DFT-PBE gives CuBiH₄ (#65) a cell volume per atom of 11.6 Å³ per atom.

In experiments on unstrained MnTe (Fm-3m), the volume is 26.73 Å³/atom (diffraction). DFT-PBEsol predicts that MnTe (#194) (-1.5% biaxial strain in the (0001) plane) has a cell volume per atom of 20.7 Å³ per atom.

DFT-PBEsol predicts that CoPdBiAs (#25) has a cell volume per atom of 17.7 Å³ per atom.

When unstrained MnSi (P213) is measured, the volume is 11.82 Å³/atom (diffraction). DFT-PBEsol gives B20 MnSi (P213) (-1.6% biaxial strain in the (001) plane) a cell volume per atom of 11.0 Å³ per atom.

revPBE predicts that TiPtSi (F-43m) (-0.8% biaxial strain in the (001) plane) has a cell volume per atom of 17.3 Å³ per atom.

PBE+D3(BJ) predicts that ordered Hf₀.₅Ti₀.₅Cl₄ (#3) (+1.5% uniaxial strain along [001]) has a cell volume per atom of 26.6 Å³ per atom.

DFT-PBEsol predicts that Y₄Sb₂Te₃ (#215) has a cell volume per atom of 38.4 Å³ per atom.

PET-MAD-S 1.6 (machine-learned potential) predicts that In4NP3 (R3m) has a cell volume per atom of 23.0 Å³ per atom.

Tersoff (force field) predicts that ordered Si₀.₅Ge₀.₅ (#194) (+2.4% uniaxial strain along [11-20]) has a cell volume per atom of 21.6 Å³ per atom.

DFT-PBE gives Ba₂LaTaS₆ (#225) (at 4 GPa) a cell volume per atom of 26.5 Å³ per atom.

DFT-PBEsol predicts that TaAs (I41md) has a cell volume per atom of 17.1 Å³ per atom.

DFT-PBE predicts that In₄TeSe₂S (#8) has a cell volume per atom of 29.6 Å³ per atom.

PET-OMat-S (machine-learned potential) gives Ta₂WCN₂ (#187) a cell volume per atom of 10.9 Å³ per atom.

PBE+D3(BJ) predicts that TaW3S2Se6 (Pm) has a cell volume per atom of 19.5 Å³ per atom.

PBE+D3(BJ) gives TaZrSe4 (P-3m1) a cell volume per atom of 22.7 Å³ per atom.

MACE-MPA-0 (machine-learned potential) predicts that Pb2ZrTiO6 (P4mm) has a cell volume per atom of 14.3 Å³ per atom.

DFT-PBE predicts that RbRu₂Ge₂ (#70) has a cell volume per atom of 22.3 Å³ per atom.

MACE-MPA-0+D3(BJ) (machine-learned potential) predicts that In₂GaAlO₆ (#146) (+3% uniaxial strain along [11-20]) has a cell volume per atom of 10.9 Å³ per atom.

MACE-MPA-0 (machine-learned potential) predicts that Ge₅Si (#119) has a cell volume per atom of 22.7 Å³ per atom.

PET-MAD-S 1.6 (machine-learned potential) predicts that In₃NSb₂ (#156) has a cell volume per atom of 27.8 Å³ per atom.

PET-MAD-S 1.6 (machine-learned potential) predicts that SnGe (Pmma) (at 6 GPa) has a cell volume per atom of 26.4 Å³ per atom.

MACE-MPA-0 (machine-learned potential) predicts that Ge₃Sb₂Se₃Te₃ (#12) (+1.6% biaxial strain in the (001) plane) has a cell volume per atom of 28.3 Å³ per atom.

DFT (r2SCAN) predicts that NaAgCl₂ (#123) has a cell volume per atom of 21.4 Å³ per atom.

PET-OMat-S (machine-learned potential) predicts that SmScIr₄ (#216) has a cell volume per atom of 17.8 Å³ per atom.

PET-MAD-S 1.6+D3(BJ) (machine-learned potential) gives Ag2PtF6 (P-3m1) a cell volume per atom of 12.6 Å³ per atom.

MACE-MPA-0 (machine-learned potential) gives Mg₂Y (#194) a cell volume per atom of 26.6 Å³ per atom.

DFT-PBE gives Ba3CdF8 (Pm) a cell volume per atom of 17.9 Å³ per atom.

As measured, unstrained MoN (P63mc) has a volume of 10.01 Å³/atom (diffraction). PET-OMat-S (machine-learned potential) gives NiAs-type MoN (P63/mmc) (+0.5% biaxial strain in the (0001) plane) a cell volume per atom of 10.1 Å³ per atom.

PBE+U predicts that RbSrFeO₃ (#64) has a cell volume per atom of 17.6 Å³ per atom.

In the lab, AgBr (Fm-3m) shows a volume of 24.07 Å³/atom (diffraction). PBE+D3(BJ) predicts that AgBr (F-43m) has a cell volume per atom of 30.1 Å³ per atom.

r²SCAN+rVV10 gives CsKAgAuCl₆ (#216) a cell volume per atom of 26.1 Å³ per atom.

DFT-PBEsol gives RuTaO₄ (#65) a cell volume per atom of 11.1 Å³ per atom.